Simulation summary

PBEsol+D3(BJ) run on β-trigermanium tetranitride (remark: doubtful: it includes the strain energy of another functional's geometry) finished: heat of formation = -0.25 eV atom⁻¹; vs observed: Ge3N4 (phase not stated): formation enthalpy -15.7 kcal/mol (298 K)
PET-OMat-S (machine-learned potential) run on ordered W0.5Mo0.5SSe in P3m1 (remark: doubtful: it includes the strain energy of another functional's geometry) finished: heat of formation = -0.72 eV atom⁻¹
SevenNet-0 (machine-learned potential) run on Sr3HfTi2O9 in Cmmm finished: heat of formation = -3.25 eV atom⁻¹
DFT-PBE run on FeMn2 in P-3m1 (remark: doubtful) finished: heat of formation = 0.10 eV atom⁻¹
WC run on GeSi2C2Sn in Imm2 (remark: doubtful: it includes the strain energy of another functional's geometry) finished: heat of formation = 0.23 eV atom⁻¹
DFT-PBEsol run on Cu3Sn in P63/mmc finished: heat of formation = -0.02 eV atom⁻¹; vs observed: Cu3Sn (ε): formation enthalpy -31 kJ/mol (298 K)
PBE+U run on Ca3PtVO6 in R-3c finished: heat of formation = -2.50 eV atom⁻¹
DFT (LDA) run on ordered Mg0.75Zn0.25Se in P4/mmm finished: heat of formation = -1.06 eV atom⁻¹
DFT-PBE run on ScHf2Nb in Pmm2 finished: heat of formation = 0.09 eV atom⁻¹
DFT-r2SCAN run on ordered Sn0.25Ge0.5625Si0.1875 in P3m1 finished: heat of formation = 0.09 eV atom⁻¹
DFT-PBE run on MoPdGe2 in P2_1 (remark: doubtful: it includes the strain energy of another functional's geometry) finished: heat of formation = -0.21 eV atom⁻¹
WC run on Sn3Se2Te in Immm finished: heat of formation = -0.43 eV atom⁻¹
DFT-PBE run on NaLaGe2O6 in I-42m (remark: doubtful: it includes the strain energy of another functional's geometry) finished: heat of formation = -2.05 eV atom⁻¹
DFT-PBEsol run on AuAg7InBi in Pm finished: heat of formation = 0.03 eV atom⁻¹
DFT-r2SCAN run on monoclinic indium(II) selenide (remark: doubtful: it includes the strain energy of another functional's geometry) finished: heat of formation = -0.63 eV atom⁻¹; vs observed: InSe (R3m): formation enthalpy -118 kJ/mol (at 298 K)
DFT-PBE run on BaZnFeH6 in F-43m finished: heat of formation = -0.14 eV atom⁻¹